MACE-MPA-0 (machine-learned potential) gives ordered PbHgS0.5Te1.5 in C2/m, monoclinic a bulk modulus B of 17 GPa.

MS-PBEl gives Co3As in Pm-3n a net spin moment of 1.17 μB per atom.

In the lab, unstrained Rh2Si2U (I4/mmm) shows a volume of 15.94 Å³/atom (diffraction). SevenNet-l3i5 (machine-learned potential) gives Rh2Si2U in Fmmm, orthorhombic (+2.25% biaxial strain in the (110) plane) a V/N of 16.8 Å^3/atom.

vdW-DF2 predicts that Ag4Mo in I4/m, tetragonal has a formation energy of 0.47 eV per atom.

r2SCAN+D3(BJ) predicts that Br2La2Si in R-3m, rhombohedral has a V/N of 33.5 Å^3/atom.

SevenNet-l3i5 (machine-learned potential) predicts that RuNi2Al3 in P-3m1 has a V/N of 12.5 Å^3/atom.

MACE-MPA-0 (machine-learned potential) predicts that CaNNi in P4/mmm, tetragonal (+1.6% uniaxial strain along [001]) has an E_strained − E_unstrained of 5.261 meV per atom and a uniaxial stress (tension positive) of 6.957 GPa.

PET-OMat-S (machine-learned potential) gives Sn3SSe2Te3 in P3m1 (remark: doubtful: it includes the strain energy of another functional's geometry) a formation energy of -0.18 eV per atom.

TM predicts that SnGeSTe in Pm (+3% uniaxial strain along [010]) has a harmonic mean of the directional hole effective masses of 0.238 m0.

DFT-r2SCAN gives PtAl5 in P-3m1 a V/N of 15.7 Å^3/atom.

revTPSS predicts that ordered TiSi1.25Ge0.75 in Cm, monoclinic has a calculated bandgap of 0.00 eV.

HSE06+D3 predicts that RuN3O3I in P63mc has a calculated density of 3.072 g/cm³, a mean distance to the closest neighbouring atom of 1.426 Å, an a-axis length of 7.635 Å, a c-axis lattice parameter of 6.810 Å and a first-shell ⟨d⟩ at the I site of 2.686 Å.

mBEEF predicts that Li2MgTiS4 in I-4 has an effective mass of electrons of 2.51 m0.

DFT-PBEsol gives F6In2Sn in C2/m, monoclinic an absorption edge at α = 10 μm⁻¹ of 2.359 eV, a power reflection coefficient at 589 nm of 17.88 %, a real refractive index (589 nm) of 2.464, a real refractive index (193 nm) of 1.527 and an optical constant k at λ = 193 nm of 0.908.

DFT-PBEsol predicts that As2Ga4In3P5 in R3m, rhombohedral (-3% biaxial strain in the (0001) plane) (remark: doubtful: the gap is so narrow that the bands may be crossed or inverted) has a calculated bandgap of 0.14 eV.

DFT-PBEsol gives Fe9Se10 in P-1, triclinic (remark: doubtful) a formation energy of -0.15 eV per atom.

r2SCAN+SOC gives Sc3Au2Zn2In2 in Cm (on the lattice of Sc3Au2Al2Zn2) a N(E) within ~0.2 eV of EF of 0.400 states/eV per atom.

DFT-r2SCAN gives Ga2Ir3Zr in P4/mmm, tetragonal (at 5 GPa) (remark: doubtful) an elastic constant C11 of 402.4 GPa and an elastic constant C12 of 158.7 GPa.

HISS predicts that GePPt5 in P4/mmm, tetragonal (on the lattice of Pt5SnP) has a calculated bandgap of 0.00 eV.

DFT-r2SCAN gives SrCuO6I in P-31c (-3% biaxial strain in the (0001) plane, other dimensions held) an E_strained − E_unstrained of 24.75 meV per atom and a mean in-plane stress σ∥ (positive = tensile) of -9.882 GPa.

r2SCAN+rVV10 predicts that MoO4Zn in C2/c, monoclinic has a harmonic mean of the directional hole effective masses of 1.431 m0.

MACE-MPA-0+D3(BJ) (machine-learned potential) predicts that HfO4Sr2 in I4/mmm, tetragonal (at 15 GPa) has an elastic constant C44 of 61.64 GPa, a Voigt-Reuss-Hill Poisson ratio ν_VRH of 0.310, a vL (polycrystal) of 6.615 km s⁻¹, a speed of sound (shear waves, polycrystal) of 3.472 km s⁻¹ and a Debye temperature (elastic) of 481.1 K.

PET-OMat-S (machine-learned potential) predicts that GeS2Sr in P4/mmm, tetragonal has a V/N of 24.4 Å^3/atom.

DFT-r2SCAN gives AgCu2HfSe4 in I-42m a formation energy of -0.57 eV per atom.

TPSS predicts that Al2BaBi2O7 in R32, rhombohedral (-2% uniaxial strain along [0001]) has a calculated bandgap of 3.54 eV.

PET-OMat-S (machine-learned potential) gives CoGdPbSi2 in Aem2, orthorhombic a bulk modulus B of 82 GPa.

DFT-r2SCAN gives BeNa2P2Sn in P3m1, trigonal an effective mass of electrons of 0.43 m0.

DFT-r2SCAN predicts that ordered Mg0.4Zn0.6S in Imm2, orthorhombic has a harmonic mean of the directional hole effective masses of 0.533 m0.

DFT-PBEsol predicts that GdSiZn in P-6m2, hexagonal has a V/N of 19.4 Å^3/atom.

rVV10 gives Ca2CrO3I in P4/nmm (on the lattice of Ca2CrO3Br) an effective mass of electrons of 0.87 m0.

PBEsol+DMFT gives C10H12Br2CuN4O2 in P-1, triclinic (at 2 GPa) a largest local d moment surviving at long times in the paramagnet of 0.098 μB, a maximum equal-time d-shell moment of 0.416 μB and a quasiparticle mass enhancement of 1.059.

PET-OMat-S (machine-learned potential) gives LiMn2Rh3 in P4/mmm, tetragonal a bulk modulus B of 143 GPa.